Formula  Symmetry  expt.  Functional  Bulk modulus [GPa]
RbTa$_2$SbO$_8$  #13  -  r2SCAN+rVV10  80
Ti$_5$BSb$_3$  #193  -  GGA-PBEsol  132
Zr4AgSe2  I4/mmm  -  r²SCAN  54
Be$_4$AlC$_2$N  #156  -  r²SCAN  203
LuBi$_3$O$_6$  #2  -  r2SCAN+U  36
FeIr$_4$B$_2$  #164  -  r²SCAN  293
K$_4$Nb$_{12}$O$_{19}$  #139  -  r²SCAN  149
MnSc$_2$UHfN$_5$  #8  -  r²SCAN  196
AlZr4S8  R-3m  -  r²SCAN  53
Al$_{12}$Zr$_{35}$N$_{25}$  #12  -  GGA-PBEsol  188
NaPd$_4$Si$_4$  #97  -  r²SCAN  119
LiMgHf$_2$B$_6$  #160  -  r²SCAN  109
Na2La2Cu(BO3)3  Amm2  -  r²SCAN  93
Ag$_2$Cd$_7$S$_8$  #119  -  r2SCAN+rVV10  53
BaTiW29Al4Ge2B32  Cmmm  -  r²SCAN  207
Ni(BF$_4$)F  #85  -  r2SCAN+U+rVV10  55
BaLa$_2$NiO$_5$  #71  -  r2SCAN+U  122
MnN  P4/mmm  MnN (I4/mmm): bulk modulus 173 GPa (powder, X-ray diffraction in a diamond anvil cell)  r²SCAN  189
Ni2Pt3Si3  Pbam  -  r²SCAN  194
LiGeO$_2$F  #12  -  r2SCAN+rVV10  119
YNiGe  #62  -  r²SCAN  112
Li$_2$Ca$_6$YMg$_2$Co$_4$MnSi$_8$O$_{32}$  #1  -  r²SCAN  111
DySF (dysprosium sulfofluoride)  #129  -  r²SCAN  119
CsZnAmS$_3$  #63  -  r²SCAN  27